Within r2SCAN, KBaB₅O₉ (space group P2₁/c) is found to have an atomic volume of 12.5 Å³ per atom. Experimentally, it has a volume of 12.29 Å³/atom (296 K, diffraction).

barium pentatitanate (space group P2₁/c) was studied in HSEsol, where its atomic volume equals 11.5 Å³ per atom. As measured, it has a volume of 11.77 Å³/atom (diffraction).

lawrencite (iron dichloride) was studied in B3LYP, where its atomic volume equals 33.4 Å³ per atom. Experimentally, it has a volume of 21.91 Å³/atom (diffraction).

Zn₂MoO₄(TeO₃) (space group P2₁) was studied in r2SCAN+D4, where its atomic volume equals 13.9 Å³ per atom. When Zn2MoO4(TeO3) (P21) is measured, the volume is 14.14 Å³/atom (293 K, diffraction).

TiMn₂ (space group P6₃/mmc) was studied in vdW-DF2, where its atomic volume equals 13.3 Å³ per atom. As measured, it has a volume of 13.27 Å³/atom (diffraction).

Within PBE, ilmenite sodium metabismuthate (space group R3̄) is found to have an atomic volume of 15.1 Å³ per atom. Experiment gives it a volume of 14.30 Å³/atom (diffraction).

Within AM05, half-Heusler HfCoSb (space group F4̄3m) is found to have an atomic volume of 17.9 Å³ per atom.

ThO2 (space group Fm-3m) was studied in vdW-DF-cx, where its atomic volume equals 14.4 Å³ per atom. Experiment gives it a volume of 14.57 Å³/atom (diffraction).

Within r2SCAN0, disilicon dinitride oxide (space group Cmc2₁) is found to have an atomic volume of 11.7 Å³ per atom. Experimentally, it has a volume of 11.81 Å³/atom (diffraction).

wurtzite aluminium nitride (space group P6₃mc) was studied in revTPSS, where its atomic volume equals 10.5 Å³ per atom. In the lab, AlN (P63mc) shows a volume of 10.43 Å³/atom (diffraction).

bcc Fe (space group Im-3m) was studied in r2SCANh, where its atomic volume equals 12.1 Å³ per atom. Experimentally, Fe (Im-3m) has a volume of 11.73 Å³/atom (diffraction).

Within revPBE, α-sodium vanadium trioxide (space group C2/c) is found to have an atomic volume of 15.8 Å³ per atom. Experimentally, NaVO3 (Cc) has a volume of 13.74 Å³/atom (diffraction).